When 4H-Ag is calculated with revPBE, the volume is 18.4 Å³/atom. As measured, it has a volume of 18.04 Å³/atom (diffraction).
When NiPdPtFe (Pmmm) ((010) biaxial strain, ε = -1.5%) is calculated with DFT-PBEsol, the density of states within about 0.2 eV of the Fermi level is 0.905 states/eV per atom, the mean Fermi velocity is 3.151 10⁵ m/s, the spin polarisation near the Fermi level is -52.87 %, the largest spin moment on one atom is 3.112 μB, the energy relative to the unstrained cell is 5.699 meV/atom and the mean in-plane stress, positive in tension is -4.691 GPa.
When SnZrS₂Se₂ (Pm) (+3.6% (100) biaxial strain, out-of-plane dimension fixed) is calculated with PBE+D3(BJ), the mean distance to the nearest neighbour is 2.594 Å, the shortest distance from Se to its first shell of neighbours is 2.652 Å and the longest distance from Se to its first shell of neighbours is 2.841 Å.
We ran DFT-PBE on In₅NP₂As₂ (R3m) and found that its density is 5.210 g/cm³, its mean distance to the nearest neighbour is 2.485 Å, its lattice constant a is 4.156 Å, its lattice constant c is 51.14 Å and its mean distance from the In site to its first shell of neighbours is 2.542 Å.
When AlCu₂Ag (R3m) is calculated with PET-OMAD-S (machine-learned potential) (remark: without LO-TO splitting), the top optical phonon is 274 cm-1.
We ran DFT-r2SCAN on NbTaN₂ (Pm) (uniaxially strained by +2% along [100]) and found that its lattice constant a is 5.325 Å, its lattice constant b is 2.904 Å, its lattice constant c is 8.980 Å, its density is 10.83 g/cm³, its mean distance to the nearest neighbour is 2.083 Å and its shortest distance from Nb to its first shell of neighbours is 2.172 Å.
When La3YC (Pm-3m) is calculated with DFT-PBE, the density of states within about 0.2 eV of the Fermi level is 1.599 states/eV per atom.
When GeSi3C3Sn (P3m1) (+1% uniaxial strain along [1-100]) is calculated with PBE+D3(BJ), the volume is 14.0 Å³/atom.